Simulation summary

AM05 predicts that L12 Pd₃Sc (space group Pm3̄m) has a computed band gap of 0.0 eV. DFT (PBEsol) gives NbWCN (space group P3m1) a computed band gap of 0.0 eV. HSE06@PBE predicts that β-cristobalite-type GeO₂ (space group I4̄2d) has a computed band gap of 5.6 eV. In the lab, GeO2 (rutile, P42/mnm) shows a band gap of 4.68 eV. PBE+D3(BJ) gives rocksalt RbCl (at 0.5 GPa) a computed band gap of 5.0 eV. As measured, RbCl (rock salt, Fm-3m) at ambient pressure has a band gap of 8.5 eV (mostly low-temperature values). LAK predicts that ZrTa₂C₃ (zirconium tantalum carbide) (space group P3̄m1) has a computed band gap of 0.0 eV. WC predicts that MoTiC₂ (molybdenum titanium carbide) (space group R3̄m) (on the lattice of MoVC2) has a computed band gap of 0.0 eV. DFT (PBEsol) predicts that intermetallic Nb₆SnPb (space group Pm3̄) has a computed band gap of 0.0 eV. LDA (VWN) predicts that alpha-alane (AlH₃) (at 10 GPa) has a computed band gap of 2.5 eV. In the lab, AlH3 (R-3c) at ambient pressure shows an optical gap of 3.72 eV (powder, UV-vis diffuse reflectance absorption edge). B3LYP predicts that ScCuS₂ (scandium copper sulfide) (space group P3m1) (+0.8% uniaxial strain along [0001]) has a computed band gap of 2.1 eV. Measurements on unstrained ScCuS2 (P3m1) find a band gap of 2.05 eV (powder, diffuse reflection spectroscopy). DFT (PBEsol) predicts that Hf₃TaC₄ (hafnium tantalum carbide) (space group Pm3̄m) has a computed band gap of 0.0 eV. DFT (PBEsol) gives rocksalt ScS (at 7.5 GPa) a computed band gap of 0.0 eV. Experimentally, ScS (Fm-3m) at ambient pressure has a band gap of 0 eV (a metal, no gap). DFT (PBE) predicts that Na (space group C2/m) has a computed band gap of 0.0 eV. In experiments on Na (phase not stated), the band gap is 0 eV (a metal, no gap). GW (G0W0@PBE) gives BeSO₄ (space group I4̄) (+2% biaxial strain in the (001) plane) a computed band gap of 10.2 eV. HSE06 hybrid DFT predicts that LiH (lithium hydride) (space group Fm3̄m) (at 5 GPa) has a computed band gap of 4.0 eV. GW (G0W0@PBE) predicts that TiPdGe (titanium palladium germanide) (space group F4̄3m) has a computed band gap of 0.8 eV. GW (G0W0@PBE) predicts that zincblende AlAs (space group F4̄3m) (-0.8% uniaxial strain along [001]) has a computed band gap of 1.9 eV. Measurements on unstrained AlAs (F-43m) find a band gap of 2.23 eV. r2SCAN meta-GGA predicts that HfNbN (hafnium niobium nitride) (space group P3m1) (on the lattice of HfMoN) has a computed band gap of 0.0 eV. HSE06@PBE gives Ruddlesden-Popper SnBa₂O₄ (space group I4/mmm) (+1.6% uniaxial strain along [001], other dimensions held) a computed band gap of 4.3 eV. HSE06@PBE predicts that rocksalt CsF (space group Fm3̄m) (at 1 GPa) has a computed band gap of 7.6 eV. Experimentally, CsF (Fm-3m) at ambient pressure has a band gap of 9.8 eV (single crystal, direct). B3LYP gives YScGaN₃ (yttrium scandium gallium nitride) (space group P3m1) (on the lattice of YScInN3) a computed band gap of 2.5 eV. HSE06@PBE gives GaAl₂N₃ (gallium aluminum nitride) (space group I4̄m2) a computed band gap of 4.6 eV. When GaAl2N3 (alloy, P63mc) is measured, the band gap is 4.87 eV (film, optical transmittance and reflectance). r2SCAN meta-GGA predicts that Lu (space group P63/mmc) (at 2 GPa) has a computed band gap of 0.0 eV. In the lab, Lu (P63/mmc) at ambient pressure shows a band gap of 0 eV (a metal, no gap). HSE06@PBE gives rocksalt RbBr (at 3 GPa) a computed band gap of 5.9 eV. In experiments on RbBr (Fm-3m) at ambient pressure, the band gap is 7.7 eV (single crystal). HSE06 hybrid DFT predicts that Al₃BN₂P₂ (space group P4̄m2) (+1.6% uniaxial strain along [001]) has a computed band gap of 0.9 eV.